crystal, space group, method, bulk modulus B_0 [GPa], lab value
BaAu2P4, Fddd, r²SCAN, 46, -
cubic Bi12SiO20, I23, r²SCAN, 64, "bulk modulus = 63 GPa (powder, synchrotron X-ray diffraction under pressure)"
orthorhombic Sr3Cu2Sn7, Cmmm, r²SCAN, 51, -
orthorhombic La3Mg5, Cmmm, r²SCAN, 34, -